Calculated properties

## Pb₃Hg₂S₃Te₂ [I4̄m2]
hybrid DFT (HSE06) results
mean atomic volume: 35.7 Å3/atom

## MnNi₂Al₃ intermetallic [P4/mmm]
DFT (r2SCAN) results
mean atomic volume: 12.4 Å3/atom

## TlSe-type thallium indium diselenide
DFT (r2SCAN) results
mean atomic volume: 28.9 Å3/atom
lab value: volume = 27.77 Å³/atom (diffraction)

## Mg₂HgCdSe₄ (magnesium mercury cadmium selenide) [P3]
PET-OMat-S+D3(BJ) (machine-learned potential) results
mean atomic volume: 27.5 Å3/atom